Within DD-r2SCANH, MgCdSTe in R3m (+2% biaxial strain in the (0001) plane, other dimensions held) is found to have a calculated band gap of 2.1 eV.
B2 KH was studied in r2SCAN+D4 (remark: without LO-TO splitting), where its top optical phonon equals 449 cm-1.
Within DFT-HSE06, RhPdO2 in R-3m is found to have an energy of formation of -0.8 eV/atom.
orthorhombic Sn2PbSiO8 in Cmmm, No. 65 was studied in DFT-PBEsol, where its energy of formation equals -1.7 eV/atom.
Within DFT-PBEsol, trigonal ordered In0.5Al1.5BAs3 in P3m1, No. 156 is found to have a bulk modulus of 77 GPa.
ε-InSe (+1.12% shear strain between [1-100] and [0001]) was studied in rVV10 (remark: without LO-TO splitting), where its top optical phonon equals 211 cm-1. In experiments on unstrained InSe (P-6m2), the highest zone-centre phonon is 226 cm⁻¹ (Raman scattering).
orthorhombic Y2Se2Te in Immm, No. 71 was studied in vdW-DF-C09, where its calculated band gap equals 1.2 eV.
Within HSE03, hexagonal Mg5Pd in P-62m, No. 189 (remark: without LO-TO splitting) is found to have a top optical phonon of 300 cm-1.
cubic RbSrMgIn in F-43m, No. 216 (on the lattice of BaSrMgIn) was studied in DFT-HSE06, where its density of states within about 0.2 eV of the Fermi level equals 0.780 states/eV per atom and its mean Fermi velocity equals 5.039 10⁵ m/s.
orthorhombic ordered Ba0.5Ca1.5IrAgN in Fmmm, No. 69 was studied in DFT-PBEsol, where its volume equals 20 Å³/atom.
Within DFT-PBEsol, rhombohedral Co3IrSb4Te4 in R3, No. 146 (remark: doubtful: the gap is so narrow that the bands may be inverted) is found to have a hole mass (harmonic mean over directions) of 0.301 m_e.
Within HSE06+D3, orthorhombic LuScTe2BrCl in Pmm2, No. 25 (+3% biaxial strain in the (001) plane) is found to have a calculated band gap of 1.6 eV.